Compound & Symmetry & Case & Theory & Remark & Result & observed \\
\hline
B$_2$PAs & P$\bar{4}$m2, tetragonal & ε_[100] = -3.6%, uniaxial & DFT-r2SCAN & - & calculated VBM–CBM gap 0.8 eV & - \\
CdGaAsS & R3m, rhombohedral & - & DFT-PBEsol & - & atomic volume 24 Å³/atom & - \\
Be3ZnSe4 & Amm2 & - & DFT-r2SCAN & - & atomic volume 19 Å³/atom & - \\
ordered Ga$_{1.5}$Al$_{1.5}$BP$_4$ & R3m, rhombohedral & - & DFT-r2SCAN & - & hole effective mass m$_h$* harmonically averaged over directions 0.345 m_e & - \\
MgPdNiIn & F$\bar{4}$3m, cubic & - & DFT-HSE06 & - & atomic volume 16 Å³/atom & - \\
BaHfSb$_2$ & R$\bar{3}$m, rhombohedral & - & DFT-PBEsol & - & bulk modulus 55 GPa & - \\
LuAgSSe & R-3m & - & MACE-MPA-0 (machine-learned potential) & without LO-TO splitting & ω$_{max}$(Γ) 269 cm-1 & - \\
WTiC$_2$ & P31m, trigonal & - & r²SCAN+SOC & - & atomic volume 11 Å³/atom & - \\
Cu$_3$AgCl$_4$ & I$\bar{4}$2m, tetragonal & +0.8% biaxial strain parallel to (001) & DFT-PBEsol & without LO-TO splitting & ω$_{max}$(Γ) 252 cm-1 & - \\
Pt$_2$CuSi & P4/mmm, tetragonal & lattice fixed to that of Rh$_2$CuSi & DFT-HSE06 & - & calculated VBM–CBM gap 0.0 eV & - \\
ordered Ge$_{0.5}$Si$_{0.5}$O$_2$ & Cmmm, orthorhombic & pressure: 6 GPa & DFT-PBEsol & - & atomic volume 9 Å³/atom & - \\
BeZnGe$_2$As$_4$ & I$\bar{4}$, tetragonal & +4.5% shear deformation between [100] and [001] & DFT-HSE06 & - & calculated VBM–CBM gap 1.0 eV & - \\
Sr$_2$ScBiO$_6$ & R$\bar{3}$, rhombohedral & - & DFT-r2SCAN & - & electron band mass 0.63 m_e & - \\
YPdAs & P63mc & - & optB88-vdW & - & average DOS within approximately ±0.2 eV of the Fermi level 0.137 states/eV per atom & - \\
TaNb$_5$S$_6$ & P$\bar{3}$1m, trigonal & +1% biaxial strain parallel to (0001) & DFT-HSE06 & - & lowest q = 0 optical phonon frequency ν$_{opt}$ (minus sign if imaginary) 86.88 cm-1 & - \\
CsAcSe$_2$ & P6$_3$/mmc, hexagonal & lattice fixed to that of CsAcS$_2$ & DFT (LDA) & - & lowest q = 0 optical phonon frequency ν$_{opt}$ (minus sign if imaginary) 36.34 cm-1; mean electronic dielectric constant ε$_∞$ 5.634; directionally averaged long-wavelength refractive index 2.374; signed birefringence (n$_ε$ − n$_ω$) -0.141 & - \\
PbSi$_5$ & C2/m, monoclinic & +2.4% biaxial strain parallel to (001) & DFT-PBEsol & - & elastic strain energy 12.86 meV atom⁻¹; mean in-plane stress (negative in compression) 3.682 GPa & - \\
YCu$_5$Sb & P4/mmm, tetragonal & - & SevenNet-0 (machine-learned potential) & - & atomic volume 17 Å³/atom & - \\
ScHf$_3$Zr$_2$ & P$\bar{6}$2m, hexagonal & - & DFT-r2SCAN & - & c-axis resistivity scaling figure of merit (ρ$_{0λ}$) 24.13 10⁻¹⁶ Ω m² & - \\
wurtzite InAs & P6$_3$mc, hexagonal & ε_[11$\bar{2}$0] = +1%, uniaxial & PET-MAD-S 1.6 (machine-learned potential) & - & atomic volume 29 Å³/atom & unstrained InAs (F-43m): volume 27.79 Å³/atom (diffraction) \\
BAl$_4$As$_4$Sb & Imm2, orthorhombic & - & PET-MAD-S 1.6+D3(BJ) (machine-learned potential) & - & lowest q = 0 optical phonon frequency ν$_{opt}$ (minus sign if imaginary) 59.95 cm-1; average lattice thermal conductivity at 300 K 23.58 W m⁻¹ K⁻¹; isotopically pure lattice thermal conductivity κ$_{pure}$ at 300 K, averaged over x, y and z 23.79 W m⁻¹ K⁻¹ & - \\
ZrPdNiSn & F$\bar{4}$3m, cubic & - & DFT-HSE06 & - & bulk modulus 158 GPa & - \\
PdInAgCu & P4mm & - & optB88-vdW & - & average DOS within approximately ±0.2 eV of the Fermi level 0.343 states/eV per atom; average electron speed at the Fermi level 8.511 10⁵ m/s & - \\
AgHg2GaSe4 & I-42m & - & PET-OMat-S+D3(BJ) (machine-learned potential) & - & lowest q = 0 optical phonon frequency ν$_{opt}$ (minus sign if imaginary) 18.04 cm-1 & - \\